Calculated properties

Task: estimate the DFT-PBEsol result for CaF2-type nickel disilicide (+1.2% uniaxial strain along [001]).
Answer: lowest optical phonon at the zone centre (negative if imaginary) 308.4 cm⁻¹

Task: estimate the DFT-r2SCAN result for TiIr3O8 in P2/m (+3% uniaxial strain along [001], other dimensions held).
Answer: computed band gap 0.00 eV

Task: estimate the DFT-r2SCAN result for Mg2BrCl3 in P-1 (remark: doubtful: it includes the strain energy of another functional's geometry).
Answer: energy of formation -2.07 eV/atom

Task: estimate the PET-OMat-S (machine-learned potential) result for Ta2Nb2AsP3 in C2 (-2% uniaxial strain along [100]).
Answer: energy relative to the unstrained cell 7.207 meV/atom and uniaxial stress, positive in tension -7.144 GPa

Q: What does r2SCAN+D3(BJ) give for ordered HfS$_{1.75}$Se$_{0.25}$ in #156?
A: The hole mass (harmonic mean over directions) is 0.329 m_e.

Q: What does DFT-PBEsol give for D022 niobium trialuminide in #139?
A: The density is 4.611 g/cm³, the mean distance to the nearest neighbour is 2.703 Å, the lattice constant a is 3.823 Å, the lattice constant c is 8.567 Å and the mean distance from the Nb site to its 12 nearest neighbours is 2.815 Å.
When it is measured, a = 3.841, c = 8.609 Å (D0_22). When NbAl3 (DO22, I4/mmm) is measured, the density is 4.5 g/cm³ (approximate).

Q: What does MS2 give for ordered Hf$_{0.5}$Ti$_{0.5}$O$_{2}$ in #115 (remark: doubtful: it includes the strain energy of another functional's geometry)?
A: The energy of formation is -3.20 eV/atom.
As measured, HfTiO4 (orthorhombic alpha-PbO2 type, disordered, Pbcn) has a formation enthalpy of -2034 kJ/mol (powder, 298 K, oxide-melt solution calorimetry with tabulated oxide enthalpies).

Task: estimate the DFT-PBEsol result for Ga$_{7}$Te$_{10}$ in #155 (at 6 GPa).
Answer: computed band gap 0.54 eV

Q: What does WC give for ordered AlP$_{0.25}$As$_{0.75}$ in #25?
A: The computed smallest direct gap is 1.297 eV.

Task: estimate the MACE-MPA-0 (machine-learned potential) result for 10H-ZnS in P63mc (+0.8% biaxial strain in the (0001) plane).
Answer: volume 20.4 Å³/atom
When unstrained ZnS (10-layer polytype, P63mc) is measured, the volume is 19.76 Å³/atom (diffraction).

Q: What does GFN1-xTB (tight binding) give for ordered W$_{0.5}$Mo$_{0.5}$SSe in #8 (+3.6% uniaxial strain along [001], other dimensions held) (remark: doubtful: it relaxed to a cell whose proportions differ from the given one's by over 8%)?
A: The hole mass (harmonic mean over directions) is 0.878 m_e, the energy relative to the unstrained cell is 11.04 meV/atom and the uniaxial stress, positive in tension is 5.203 GPa.

Task: estimate the PBE0@PBE result for SnHfO3 in Pm-3m.
Answer: computed smallest direct gap 3.394 eV